Simulation summary

crystal	symmetry	system	expt.	method	remark	result
Al8C3SiGe2	Cm, monoclinic	-	-	PBE	-	volume 16.2 Å³ per atom
InSb	-	(110) film, about 11 Å thick, with P for the outermost Sb	-	LDA	-	calculated smallest direct gap 0.317 eV
NbNO	I41md	-	NbNO (P21/c): volume = 10.65 Å³/atom (diffraction)	PBE	-	volume 13.5 Å³ per atom
WTiO4	Cmmm	-	-	PBEsol	-	formation energy -2.50 eV per atom
(110)-oriented tetragonal zircon BVO surface	I41/amd, tetragonal	5.2-Å-thick slab	-	PBEsol	-	ionization energy 7.75 eV
Ga2PSb	R3m	Ge substituting for Ga (next to 1 P and 3 Sb), 1 in 16	-	PBEsol	-	lattice constant a 4.105 Å; lattice constant c 40.11 Å; mean distance from the doped site to its 4 nearest neighbours 2.558 Å; change in volume per atom 0.770 %
AgInCl4	C2/m	sheet, 1 layer	-	PET-OMat-S+D3(BJ) (machine-learned potential)	-	formation energy -1.07 eV per atom
(100)-oriented monoclinic gallium(III) oxide surface	-	12.1-Å-thick slab	-	PBE	-	ionization energy 7.03 eV
In3Se2S	Cm, monoclinic	atomically thin sheet, N = 2 layers	-	PET-OMAD-S+D3(BJ) (machine-learned potential)	-	cleavage energy 0.50 J/m²
(010)-oriented W3Nb surface	Cmmm, orthorhombic	4.5-Å-thick slab	-	PBEsol	-	surface energy 3.24 J/m²
GeSSe	-	atomically thin sheet, biaxially strained in-plane by -1%	-	PBEsol	doubtful	work function 5.84 eV
(001)-oriented B20 ruthenium monosilicide surface	-	4.7-Å-thick slab	bulk RuSi (P213): band gap = 0.26 eV (electrical transport)	LAK	-	calculated band gap 0.00 eV
LaC2	-	(110) film, about 14 Å thick, with Y for the outermost La	-	PBEsol	-	density of states within about 0.2 eV of the Fermi level 0.314 states/eV per atom
GaInSe2	Pmn21, orthorhombic	-	-	MACE-MPA-0+D3(BJ) (machine-learned potential)	-	formation energy -0.55 eV per atom
ZrHfSe2Te2	P2/m, monoclinic	neutral zirconium-on-hafnium antisite (Zr(Hf)), supercell size: 24 atoms	-	PBE+D3(BJ)	-	mean outward shift of the defect site's first shell of neighbours 0.020 Å; largest shift of a host atom 0.022 Å
FeMo2	Fmmm, orthorhombic	-	-	PW91	-	calculated band gap 0.00 eV